Calculated properties

Compound & Space group & System & Theory & Cell volume per atom [Å³ per atom] & measured \\
\hline
orthorhombic Nb₃V₂Cr & Cmmm, orthorhombic & +2.4% isotropic strain within the (001) plane & PET-MAD-S 1.6 (machine-learned potential) & 15.9 & - \\
SrYPt2Ga2 & P-3m1 & - & MACE-MPA-0 (machine-learned potential) & 22.6 & - \\
wurtzite CdSe & - & - & DFT-HSE06 & 29.0 & volume 28.05 Å³/atom (diffraction) \\
cubic BaWF₆ & Fm3̄m, cubic & - & MS-PBEl & 24.3 & - \\
TaWS2Se2 & P3m1 & +2% biaxial strain in the (0001) plane & rVV10 & 21.4 & - \\
tetragonal Ru₄PtAl₅ & P4/mmm, tetragonal & - & PET-OMat-S (machine-learned potential) & 13.7 & - \\
cubic TaCu₃ & Fm3̄m, cubic & - & DFT-r2SCAN & 13.0 & - \\
hexagonal CdYZn₄ & P6/mmm, hexagonal & - & DFT-PBEsol & 17.7 & - \\
monoclinic CaGeBr₄ & C2/m, monoclinic & - & rVV10 & 31.0 & - \\
BaSrAg4 & Immm & - & r2SCAN+rVV10 & 27.5 & - \\
tetragonal LiCuIn₂Se₄ & I4̄2m, tetragonal & - & DFT-HSE06 & 25.5 & - \\
rhombohedral PbSnTe₂ & R3̄m, rhombohedral & - & r2SCAN+rVV10 & 32.9 & - \\